{"compound": "O6 Pb1 Sn1 Ti2", "space_group": "Fm-3m, #225", "method": "PBEsol", "bulk modulus [GPa]": 190}
{"compound": "Cu1 Ge2 Rh1 Sr1", "space_group": "I-4m2, #119", "method": "MACE-MPA-0 (machine-learned potential)", "bulk modulus [GPa]": 68}
{"compound": "Bi2 Ca2 Cs1 Rb1", "space_group": "P4mm, #99", "method": "PET-MAD-S 1.6 (machine-learned potential)", "bulk modulus [GPa]": 16}
{"compound": "Au2 Cu3 Ni1 Sn2", "space_group": "Amm2, #38", "method": "r²SCAN", "bulk modulus [GPa]": 119}
{"compound": "Co1 P1 S1", "space_group": "P213, #198", "method": "PBEsol", "bulk modulus [GPa]": 178}
{"compound": "Cd3 Cu4 Rh1", "space_group": "I4/mmm, #139", "system": "keeping the RhAu3Cu4 lattice", "method": "PBEsol", "bulk modulus [GPa]": 172}
{"compound": "Y5N", "space_group": "R-3m", "method": "SevenNet-l3i5 (machine-learned potential)", "bulk modulus [GPa]": 53}
{"compound": "Ir1 Pt1", "space_group": "I41/amd, #141", "method": "PET-OMAD-S (machine-learned potential)", "bulk modulus [GPa]": 296, "experimental value": "Ir0.5Pt0.5 (fcc solid solution, Fm-3m): bulk modulus 321 GPa (300 K, synchrotron XRD in diamond anvil cell)"}
{"compound": "Ga1 Hf4 Se8", "space_group": "F-43m, #216", "method": "SevenNet-0 (machine-learned potential)", "bulk modulus [GPa]": 35}
{"compound": "Ca2SF2", "space_group": "P-3m1", "method": "PBEsol", "bulk modulus [GPa]": 73}
{"compound": "Pb3 Se2 Sn2 Te3", "space_group": "C2/m, #12", "method": "PBEsol", "bulk modulus [GPa]": 49}
{"compound": "Y2Pt5Si2", "space_group": "P4/mmm", "method": "r²SCAN", "bulk modulus [GPa]": 168}